r²SCAN+rVV10 run on PbSnTe2 (P4/mmm, No. 123) finished: modulus of elasticity in shear = 29 GPa, modulus of elasticity = 73 GPa
r²SCAN run on BaCrO3 (P4/mbm) finished: modulus of elasticity in shear = 118 GPa, modulus of elasticity = 287 GPa
r²SCAN run on silica (Pnma, No. 62) finished: volume = 8 A^3/atom; vs measured: SiO2 (P3121): volume 12.58 Å³/atom (diffraction)
r²SCAN run on LaNb2Sn2 (Cmcm, No. 63), no spin finished: heat of formation = -0.4 eV per atom
r²SCAN run on MnCu2 (I4/mmm, No. 139) finished: magnetic moment = 1.3 Bohr magnetons per atom
r²SCAN run on CuSc2TaN4 (P21/c) finished: volume = 12 A^3/atom
r²SCAN run on ordered Hf0.5Zr1.5C (P4_332, No. 212) finished: computed band gap = 0.0 eV
r²SCAN+rVV10 run on K2CrSe3 (C2/c) finished: D_calc = 3.60 g/cm³, energy relative to competing phases = 88 meV per atom, cohesive energy = 3.32 eV per atom
r²SCAN run on ordered MnGe0.25Si0.75 (R3, No. 146) finished: D_calc = 6.40 g/cm³, energy relative to competing phases = 70 meV per atom, cohesive energy = 4.09 eV per atom, total DOS at the Fermi energy = 0.29 per eV per atom
r²SCAN+U fit to orders run on Fe2TiO4 (C2/m), transition: Curie finished: MFA Curie temperature from a fit to different magnetic orderings = 73 K, Curie–Weiss temperature Θ_CW from exchange parameters fitted to magnetic orderings = 63 K, magnon bandwidth W from a fit to the energies of magnetic configurations = 20 meV, spin-wave stiffness D from energy mapping = 13 meV Å²
r²SCAN run on K2Ba4Sr2Cr2ZrTiRu4O24 (C2/m, No. 12) finished: heat of formation = -2.4 eV per atom
r²SCAN run on Co2Ni4B (P21/c) finished: heat of formation = -0.1 eV per atom